Simulation summary

r²SCAN run on orthorhombic cadmium diphosphide finished: average volume per atom = 23.4 Å³ per atom; vs observed: volume = 23.07 Å³/atom (diffraction)
r²SCAN with HSE06 band edges run on K₂AgSb₃O₉ (Pn3̄), antimony-on-silver antisite (remark: further charges may be stable) finished: double donor level (+2/+1) above Ev = 1.47 eV, double donor level (+2/+1) below Ec = 1.45 eV
r²SCAN+U run on molybdenum trifluoride (MoF₃) (R3̄c), (0001) facet, top layer a half layer of Mo, then 3 F, from the bulk band edges finished: ionization potential = 7.30 eV
r²SCAN run on Y₂IrO₆ (P2₁/c), (010) facet, top layer O, then O and Y finished: m_loc of the uppermost Ir sites = 1.02 μB